Q: What does PBE+D3(BJ) give for WTiSe2Te2 (P-6m2)?
A: The mean atomic volume is 22 Å³ per atom.

Q: What does LDA give for PbHgSeTe (R3m)?
A: The mean atomic volume is 36 Å³ per atom.

Task: estimate the GFN1-xTB (tight binding) result for Co3NiSi4 (R3) (-1.5% uniaxial strain along [1-100]).
Answer: mean atomic volume 12 Å³ per atom

Q: What does revTPSS give for tetragonal SiMoN2 (P4/mmm)?
A: The mean atomic volume is 10 Å³ per atom.

Task: estimate the BLYP result for cristobalite-type AlPO4 (I-4).
Answer: mean atomic volume 17 Å³ per atom
Measurements on AlPO4 (P3121) find a volume of 12.86 Å³/atom (diffraction).

Q: What does vdW-DF-cx give for orthorhombic CuSe2NbO7 (Cmcm)?
A: The mean atomic volume is 13 Å³ per atom.

Task: estimate the PBE result for trigonal HfZr2N3 (P-3m1).
Answer: mean atomic volume 12 Å³ per atom

Q: What does optB88-vdW give for tetragonal NaMn2InSe4 (I-42m)?
A: The mean atomic volume is 28 Å³ per atom.

Q: What does PBEsol give for monoclinic Mg4ZnS5 (C2/m)?
A: The mean atomic volume is 17 Å³ per atom.

Q: What does rev-vdW-DF2 give for trigonal Zr2S3Se (P3m1)?
A: The mean atomic volume is 23 Å³ per atom.

Task: estimate the PET-OMat-S (machine-learned potential) result for 2H-SiGe.
Answer: mean atomic volume 22 Å³ per atom

Q: What does SevenNet-l3i5 (machine-learned potential) give for MoWO5 (Amm2)?
A: The mean atomic volume is 14 Å³ per atom.

Task: estimate the PET-OMat-S (machine-learned potential) result for Cu6SeS5 (Cm) (-1.6% biaxial strain in the (010) plane).
Answer: mean atomic volume 17 Å³ per atom

Q: What does MACE-MPA-0 (machine-learned potential) give for rhombohedral Pb5STe4 (R3m)?
A: The mean atomic volume is 44 Å³ per atom.

Task: estimate the PBE result for trigonal Cd4Zn2S5Te (P3m1).
Answer: mean atomic volume 26 Å³ per atom

Q: What does PBE give for hexagonal MgPb (P63/mmc)?
A: The mean atomic volume is 29 Å³ per atom.

Q: What does SevenNet-0 (machine-learned potential) give for tetragonal WMoCuAl5 (P4/mmm) (+1.6% equibiaxial strain in (001))?
A: The mean atomic volume is 15 Å³ per atom.

Q: What does PET-OMAD-S+D3(BJ) (machine-learned potential) give for trigonal In3Sc5N8 (P3m1)?
A: The mean atomic volume is 13 Å³ per atom.

Task: estimate the EAM (force field) result for orthorhombic CoAg3 (Cmmm).
Answer: mean atomic volume 16 Å³ per atom

Q: What does PET-OMat-S (machine-learned potential) give for monoclinic ZnNiSi2O6 (C2/c)?
A: The mean atomic volume is 11 Å³ per atom.

Q: What does MACE-MPA-0+D3(BJ) (machine-learned potential) give for monoclinic InScAl2S6 (Cm)?
A: The mean atomic volume is 20 Å³ per atom.

Task: estimate the PBE result for tetragonal BaSrHf2O6 (P42/mcm).
Answer: mean atomic volume 14 Å³ per atom

Task: estimate the PET-MAD-S 1.6 (machine-learned potential) result for GeScBiTe4 (I-4m2).
Answer: mean atomic volume 32 Å³ per atom

Q: What does PBEsol give for Hf3Ti5N8 (P2/m) (+1% biaxial strain in the (001) plane)?
A: The mean atomic volume is 10 Å³ per atom.